Task: estimate the PBEsol+SOC result for hexagonal Co-Ni compound CoNi5 (P-62m, #189) (-2% biaxial strain in the (0001) plane).
Answer: magnetic moment 0.80 μB per atom

Task: estimate the HSE06 result for ScRhSnAl4 (P4/mmm) (-1% biaxial strain in the (100) plane).
Answer: volume 17.6 Å³ per atom

Q: What does PBEsol give for Nb3TaCo4 (P4/mmm) (remark: doubtful)?
A: The spin polarisation near the Fermi level is 4.49 %.

Task: estimate the r2SCAN result for TaNO (C2/m) (+1.5% shear strain between [100] and [010]).
Answer: energy relative to the unstrained cell 0.595 meV/atom and shear stress 0.943 GPa

Task: estimate the PBEsol result for NiPd5C2 (C2).
Answer: formation energy 0.14 eV per atom

Task: estimate the HSE06 result for monoclinic Ti4CoS8 (titanium cobalt sulfide) (C2/m, #12).
Answer: density of states within about 0.4 eV of the Fermi level 0.218 states/eV per atom, spin polarisation near the Fermi level -34.25 % and largest spin moment on one atom 1.963 μB

Experimentally, PuSi2 (I41/amd) has a volume of 17.99 Å³/atom (diffraction).
Task: estimate the PET-OMat-S (machine-learned potential) result for tetragonal PuSi2 (plutonium silicide) (I41/amd, #141) (remark: not the ground state).
Answer: volume 18.6 Å³ per atom

Task: estimate the r2SCAN result for In8Ga2AsPSb8 (C222).
Answer: formation energy -0.24 eV per atom

Task: estimate the PBEsol+DMFT result for tetragonal Fe-Co compound FeCo8 (I4/mmm, #139).
Answer: largest lasting moment of a d shell in the paramagnet 1.952 μB and largest instantaneous moment of a d shell 2.465 μB

Task: estimate the revTPSS result for tetragonal SiGa (I-4m2, #119) (remark: doubtful: it includes the strain energy of another functional's geometry).
Answer: formation energy 0.18 eV per atom

Task: estimate the r2SCAN+D3(BJ) result for trigonal Ti2Sn3S4Se6 (P3m1, #156).
Answer: formation energy -0.82 eV per atom

Task: estimate the rev-vdW-DF2 result for rhombohedral GeSb6S10 (R-3m, #166).
Answer: volume 23.8 Å³ per atom

Q: What does PBEsol give for orthorhombic W3MoO12 (tungsten molybdenum oxide) (Pmm2, #25) (+0.5% biaxial strain in the (010) plane)?
A: The computed band gap is 0.32 eV.

Task: estimate the r2SCAN result for trigonal CsLiZrF6 (cesium lithium zirconium fluoride) (P-31c, #163).
Answer: computed band gap 7.57 eV

Task: estimate the r2SCAN result for rhombohedral In2Al5As4Sb3 (R3m, #160) (-0.75% uniaxial strain along [0001]).
Answer: lattice constant a 4.253 Å, lattice constant c 72.50 Å, density 4.517 g/cm³, mean distance to the nearest neighbour 2.535 Å, shortest distance from Sb to its first shell of neighbours 2.628 Å and longest distance from Sb to its first shell of neighbours 2.797 Å

Task: estimate the GFN1-xTB (tight binding) result for trigonal Ga4P2AsSb (P3m1, #156).
Answer: elastic constant C44 23.06 GPa, Poisson's ratio (Hill average) 0.307, Vickers hardness (empirical estimate) 4.178 GPa, longitudinal speed of sound in a polycrystal 4.652 km/s, transverse speed of sound in a polycrystal 2.457 km/s and elastic Debye temperature 282.2 K

Q: What does r2SCAN give for CoNi2Sb8 (P-1)?
A: The elastic Debye temperature is 245.7 K.

Task: estimate the PBEsol result for CaAg2 (Imma) (+2% biaxial strain in the (001) plane).
Answer: computed band gap 0.00 eV

Task: estimate the HSE06 result for rhombohedral Na4ZnP2 (sodium zinc phosphide) (R-3m, #166) (on the lattice of Na4ZnAs2).
Answer: mean distance to the nearest neighbour 2.674 Å and mean distance from the P site to its first shell of neighbours 2.234 Å

Task: estimate the rVV10 result for trigonal HfTaS2Te2 (P3m1, #156) (remark: without LO-TO splitting).
Answer: highest zone-center phonon 295 cm⁻¹

Task: estimate the WC result for orthorhombic Y-Ir-Co compound Y2Ir2Co (Immm, #71).
Answer: magnetic moment 0.23 μB per atom

Task: estimate the HSE06+D3(BJ) result for SnBr2I2 (C2/c) (at 2 GPa).
Answer: computed smallest direct gap 2.829 eV

Task: estimate the B1WC result for monoclinic La4SiGeBr4 (P2/m, #10) (+3.6% shear strain between [100] and [010]).
Answer: computed smallest direct gap 0.879 eV

Q: What does r2SCAN+rVV10 give for MoReS4 (P-6m2)?
A: The magnetic moment is 0.14 μB per atom.

Q: What does HSE06 give for orthorhombic Ir-Cu-Zn compound IrCuZn6 (Pmm2, #25)?
A: The density of states within about 0.2 eV of the Fermi level is 0.251 states/eV per atom.

Task: estimate the SevenNet-l3i5 (machine-learned potential) result for trigonal NbCr3Al2C2 (niobium chromium aluminum carbide) (P3m1, #156).
Answer: shear modulus (Hill average) 63.79 GPa, Young's modulus (Hill average) 169.4 GPa, elastic constant C11 234.2 GPa, elastic constant C12 125.3 GPa, elastic constant C13 118.9 GPa and elastic constant C33 285.9 GPa

Q: What does rVV10 give for monoclinic C2N2O6S2 (C2/c, #15)?
A: The electron effective mass is 3.10 electron masses.

Task: estimate the LDA result for LiS (P63/mmc).
Answer: computed band gap 0.98 eV

Task: estimate the r2SCAN result for monoclinic Ga2Sc3N5 (gallium scandium nitride) (C2/m, #12) (+2% biaxial strain in the (010) plane).
Answer: volume 11.0 Å³ per atom

Task: estimate the LDA result for tetragonal Ru2VO6 (ruthenium vanadium oxide) (P42/mnm, #136).
Answer: density of states within about 0.4 eV of the Fermi level 0.610 states/eV per atom

Q: What does PET-OMAD-S (machine-learned potential) give for tetragonal V-Ir-Cd compound V2Ir3Cd (P4/mmm, #123)?
A: The lowest optical phonon at the zone centre (negative if imaginary) is 58.40 cm⁻¹.

Task: estimate the r2SCAN result for CoN (F-43m) (-1% biaxial strain in the (110) plane).
Answer: volume 9.3 Å³ per atom